Calculated properties

Co₄N (space group Pm3̄m, No. 221) | AM05 | N(E) within ~0.2 eV of E_F: 1.353 states/eV per atom | spin polarization near E_F: -78.27 % | maximum site-projected spin moment: 1.893 μ_B [experiment: Co4N (Pm-3m): ordered moment = 1.43 μB (film, for Co, 300 K, XMCD)]